ordered Cs0.75K0.25VN2 (P-4m2)
functional: MACE-MPA-0 (machine-learned potential)
volume: 18.3 Å³/atom

SnPb7S2Se4Te2 (I4/mmm)
functional: r2SCAN
volume: 30.0 Å³/atom

ordered YAuSi0.25Ge0.75 (Cm)
functional: r2SCAN
volume: 20.8 Å³/atom

V5Se2S2 (C2/m)
functional: PBEsol
volume: 14.4 Å³/atom

Ruddlesden-Popper Sr2TiO4 (I4/mmm)
functional: HSE06
volume: 13.5 Å³/atom
measured: volume = 13.58 Å³/atom (diffraction)

ordered Hf0.5Zr0.5RuCo4 (P-4m2)
functional: PBEsol
volume: 12.4 Å³/atom

H4NI (P4/nmm)
functional: rVV10
volume: 13.5 Å³/atom

Ti2MnPd3Cd2 (Fmmm)
functional: PET-OMat-S (machine-learned potential)
volume: 16.2 Å³/atom